DFT results

Q: What does r²SCAN+rVV10 give for SrLiAs (space group P$\bar{6}$2m)?
A: The volume is 23.8 A^3/atom.
Experimentally, SrLiAs (Pnma) has a volume of 23.13 Å³/atom (295 K, diffraction).